Simulation summary

scheelite-type barium molybdate [I4_1/a, no. 88]; PET-OMAD, harmonic, on a structure that the potential relaxed and DFT didn't (remark: without LO-TO splitting); highest Γ-point phonon frequency: 877 cm-1; vs expt.: highest zone-centre phonon 892 cm⁻¹ (spontaneous Raman)
Ba3Tb2P4S16 [Pbcn]; PBE+D3 (remark: 4f levels left out); theoretical bandgap energy: 2.28 eV
L21 Mn2VAl; revTPSS; unit-cell edge length a: 5.762 angstrom; vs expt.: a = 5.874 Å (L21, 298 K)
Cs2Hg6S7 [P4_2nm, no. 102]; HSE; theoretical bandgap energy: 1.43 eV; vs expt.: band gap 1.65 eV
CuAu-type NbIr; r2SCANh; formation energy: -0.64 eV atom⁻¹
Dy2S3 [Pnma]; BLYP; unit-cell edge length a: 7.679 angstrom; b-axis length: 3.920 angstrom; c-axis lattice parameter: 15.316 angstrom; vs expt.: a = 10.624, b = 3.866, c = 10.444 Å (X-ray diffraction, on the paper's own axes)
CoSb2O6 [P42/mnm]; RPBE (remark: in its own antiferromagnetic order); net magnetization: 0.00 μB per atom
LBO (LiB3O5) [Pna21]; revPBE+D3; formation energy: -2.34 eV atom⁻¹; vs expt.: formation enthalpy -1113.7 kcal/mol for Li2B6O10, or -2.683 eV/atom (polycrystal, 298 K, solution calorimetry)
AgAsSe2 [R-3m, no. 166]; revTPSS; unit-cell edge length a: 3.880 angstrom; c-axis lattice parameter: 19.348 angstrom; vs expt.: a = 3.915, c = 20.376 Å (diffraction)
ZrIr [Pm-3m]; HSE06+D3; mean atomic volume: 17.0 Å³/atom; vs expt.: volume 18.26 Å³/atom (diffraction)
rutile CrO2 [P42/mnm]; vdW-DF2; net magnetization: 0.67 μB per atom; vs expt.: saturation moment per atom 0.677 μB (0 K)
rocksalt silver chloride; optB88-vdW; bulk modulus B: 49 GPa; vs expt.: bulk modulus 43.4 GPa (295 K, derived from single-crystal elastic constants)
D022 titanium trialuminide; r2SCAN-L; formation energy: -0.42 eV atom⁻¹; vs expt.: formation enthalpy -147.7 kJ/mol, or -0.3827 eV/atom (298 K, direct reaction calorimetry)
yttrium barium copper oxide [Pmmm, no. 47]; GGA-PBE; spin magnetic moment μS on the copper atom: 0.00 μB
InPS4 [I-4, no. 82], on the r2SCAN structure; B3LYP; theoretical bandgap energy: 3.78 eV; vs expt.: band gap 3.44 eV
hafnium tin carbide MAX phase; r²SCAN; bulk modulus B: 151 GPa; vs expt.: bulk modulus 169 GPa (MAX phase)
half-Heusler HfPdSn [F-43m]; r²SCAN; unit-cell edge length a: 6.317 angstrom; vs expt.: a = 6.299 Å (diffraction)
MnP-type iridium monosilicide [Pnma, no. 62]; HSE; unit-cell edge length a: 5.565 angstrom; b-axis length: 3.143 angstrom; c-axis lattice parameter: 6.345 angstrom; vs expt.: a = 5.546 Å (powder, on the paper's own axes)
Ba4Ga4SnSe12 [P-42_1c, no. 114]; BEEF-vdW; unit-cell edge length a: 14.012 angstrom; c-axis lattice parameter: 6.605 angstrom; vs expt.: a = 13.607, c = 6.51 Å (153 K, diffraction)
TmAu3 [Pmmn]; GGA-PBEsol; b-axis length: 5.967 angstrom; vs expt.: a = 5.068, b = 6.03, c = 4.93 Å (diffraction, on the paper's own axes)
Tl2BiP2S7 [C2/c, no. 15]; BEEF-vdW; theoretical min. direct gap: 2.23 eV
Rb5Li6B11O22 [C2, no. 5], on the r2SCAN structure; HSE06 with spin-orbit coupling; theoretical bandgap energy: 6.09 eV
zircon-type ScPO4 [I41/amd]; GGA-PBEsol (remark: without LO-TO splitting); highest Γ-point phonon frequency: 1060 cm-1
fluorite cadmium fluoride [Fm-3m, no. 225]; r²SCAN; formation energy: -2.50 eV atom⁻¹; vs expt.: formation enthalpy -700.4 kJ/mol (C1 (fluorite), 298.15 K)